At the N12 level, a substitutional Sn impurity at the Ti site (Sn_{Ti}) in TiVO3 (R-3, No. 148) (1-in-8 replacement) shows a net spin magnetic moment per cell of 0.002 Bohr magnetons and a largest local spin magnetic moment μ_spin of 2.017 Bohr magnetons.

At the DFT (PBEsol) level, an ordered In0.6Al0.4P(100) slab (C2, No. 5) (4.5 Å thick) shows a calculated direct gap E_g,dir of 0.953 eV. Experiment gives In0.6Al0.4P (alloy, P63mc) a band gap of 2.23 eV (nanostructure, 300 K, photoluminescence).